Computed values

[HSEsol] γ-AlLiO2: computed band gap = 6.5 eV
[optB88-vdW] NaInTe2O6 [#61]: computed band gap = 3.0 eV
[vdW-DF-cx] Ag2RbSbS4 [#154]: computed band gap = 0.5 eV
[B3LYP] rock-salt BaS [Fm-3m]: computed band gap = 3.6 eV [experiment: band gap 3.78 eV]
[LAK] Ba2InSbSe5 [Cmc21], on the r2SCAN+rVV10 structure: computed band gap = 1.4 eV [experiment: band gap 1.92 eV (powder)]
[DFT-HSE06] CdTl4I6 [#128]: computed band gap = 2.9 eV [experiment: band gap 2.8 eV]
[PBE0] MnPSe3 [#148]: computed band gap = 3.3 eV [experiment: band gap 2.5 eV]
[HSE06+D3] 1T-TiS2 [P-3m1]: computed band gap = 0.4 eV [experiment: band gap 0.2 eV (approximate, degenerate semiconductor)]
[r²SCAN0] lillianite (Bi2Pb3S6) (remark: it relaxed far from the starting structure): computed band gap = 2.0 eV
[HSEsol] Ga2BaSi2O8 [#15]: computed band gap = 6.0 eV
[DFT-PBE] NbCuK2S4 [#70]: computed band gap = 2.0 eV
[RPBE] NaBrO3 [#198]: computed band gap = 4.7 eV [experiment: optical gap 4.85 eV (single crystal, fundamental absorption, indirect transitions, optical absorption)]